Computed values

At the HSE06 hybrid DFT level, the (11-20) surface of hexagonal-diamond Ge (P63/mmc) (12.0 Å film, hydrogen-capped) shows an ionization energy of 4.7 eV.
According to HSE06@PBE, the (112̄0) facet of CdZnTe₂ (#156) (9.0 Å thin film) has an ionization energy of 5.9 eV.
At the DFT (PBEsol) level, the (010) facet of Na₅LiC₆ (#44) (12.1 Å thin film) shows an ionization energy of 4.7 eV.
According to DFT-LDA, a sheet of 1T-HfSe2 (P-3m1) (2 layers) has an ionization energy of 5.6 eV.
At the DFT (PBEsol) level, a neutral missing Sn atom in a sheet of SnSe₂ (36 atoms per supercell) shows an ionization energy of 5.4 eV.
At the DFT (PBE) level, the (112̄0) facet of CdZnSeTe (#160) (4.4 Å thin film) shows an ionization energy of 5.6 eV.
According to DFT (PBEsol), the (010) facet of Na₂LiN₃O₆ (#44) (15.4 Å thin film) has an ionization energy of 5.0 eV.
According to PBE+D3(BJ), the (100) facet of argutite (GeO₂) (13.3 Å thin film) has an ionization energy of 8.3 eV.
Measurements on the (110) surface of AlSb (F-43m) find an ionisation energy of 5.22 eV ((110) face). According to HSE06 hybrid DFT, the (110) facet of B3 AlSb (13.1 Å thin film) has an ionization energy of 5.3 eV.
At the HSE06 hybrid DFT level, the (10-10) surface of Li2SnF6 (P-31m) (8.7 Å film) shows an ionization energy of 10.6 eV.
According to DFT (PBEsol), the (11-20) surface of In3Al2As5 (R3m) (8.4 Å film) has an ionization energy of 5.1 eV.
At the revPBE+D3(BJ) level, a sheet of Ga3Te2Se (C2/m) (2 layers) shows an ionization energy of 5.0 eV.
According to r2SCAN meta-GGA, a freestanding sheet of HfSn₃Se₆S₂ has an ionization energy of 6.4 eV.
According to DFT (PBEsol), a sheet of In2AlSe3 has an ionization energy of 6.0 eV.
At the DFT (PBEsol) level, the (110) facet of SrC₂-I (8.7 Å thin film) shows an ionization energy of 4.6 eV.
At the HSE06@PBE level, the (112̄0) facet of GaAl₂PAs₂ (#156) (7.9 Å thin film) shows an ionization energy of 5.8 eV.